CrY2N (space group R-3m), (0001)-plane biaxial strain: +3%, cell clamped out of plane | HSE06 | total magnetic moment per atom 0.82 μB/atom
CaSrNCl (space group P-3m1) | SG4 | Debye characteristic temperature from elastic data 372.1 K
Sn2AuBaGe (space group I4mm) | HISS | calculated energy band gap 0.00 eV
Pd2NiTi3Ge3 (space group Amm2), +4.5% [100] uniaxial strain | r²SCAN | mean atomic volume 15.2 Å3/atom
TiMo3S6Te2 (space group P3m1) | HSE06+D3(BJ) | formation energy from the elements -0.93 eV/atom
MgZrCo4 (space group F-43m) | r²SCAN | lowest zone-centre optic mode frequency (negative when imaginary) 134.7 cm-1
Ta2Mg3CaN6 (space group P1) | PET-OMat-S (machine-learned potential) | bulk modulus 113 GPa
CdZr2 (space group I4/mmm) | r²SCAN | cell length a 3.094 Å | unit-cell edge length c 13.95 Å | ρ 7.333 g/cm³ | mean distance to the closest neighbouring atom 3.094 Å
GeAsSe (space group Pnna) | DD-PBE0 | calculated energy band gap 2.08 eV
YScO3 (space group Imma) | SevenNet-0+D3(BJ) (machine-learned potential) | mean atomic volume 12.6 Å3/atom
AlAgCOCl4 (space group P-1) | optB88-vdW (remark: doubtful: it includes the strain energy of another functional's geometry) | formation energy from the elements -1.22 eV/atom
Pb2CGe (space group P63mc) | PET-MAD-S 1.6 (machine-learned potential) | Voigt–Reuss–Hill shear modulus 23.80 GPa | Hill-averaged Young's modulus 62.43 GPa | elastic constant C11 83.46 GPa | elastic constant C12 39.65 GPa | elastic constant C13 37.67 GPa | elastic constant C33 101.5 GPa
Ga4AsPSb2 (space group I-4), +1% [100] uniaxial strain | B3LYP | calculated minimum direct band gap 0.913 eV | elastic strain energy 0.629 meV/atom | σ (uniaxial, tension positive) 0.770 GPa
Al3NPAs (space group Imm2), -1% [010] uniaxial strain | MVS | calculated minimum direct band gap 1.123 eV
ramsdellite titanium dioxide, biaxially strained by -1.2% in the (100) plane | PBEsol | static relative permittivity 54.8; vs measured: unstrained TiO2 (phase not stated): static permittivity = 104 (ceramic, microwave)
Pb4GaZnCo6 (space group P6/mmm) | LDA (remark: doubtful: it includes the strain energy of another functional's geometry) | formation energy from the elements 0.32 eV/atom
Cu2Lu (space group Fd-3m), cell parameters taken from LuIr2 | PBEsol | calculated energy band gap 0.00 eV; vs measured: unstrained Cu2Lu (Imma): band gap = 0 eV (a metal, no gap)
Cu2YLaO2Te2 (space group P4mm) | HSE06 | calculated energy band gap 1.99 eV
SnCu (space group P2/m) | HSE06 | calculated energy band gap 0.00 eV
CaGa2As2O7 (space group R32) | LDA | formation energy from the elements -2.13 eV/atom
Ba2LaTaO6 (space group R-3) | PBEsol (remark: doubtful: two programs disagree under PBEsol) | static relative permittivity 51.3; vs measured: Ba(La0.5Ta0.5)O3 (alloy): static permittivity = 27.1 (ceramic, at 8.7 GHz)
CsH2As (space group Amm2) | r²SCAN+D3(BJ) | mean atomic volume 23.1 Å3/atom
V2WTiGe2 (space group P4mm) | HSE06 | mean atomic volume 14.5 Å3/atom
SnY (space group Cmcm) | PBEsol | lowest zone-centre optic mode frequency (negative when imaginary) 71.56 cm-1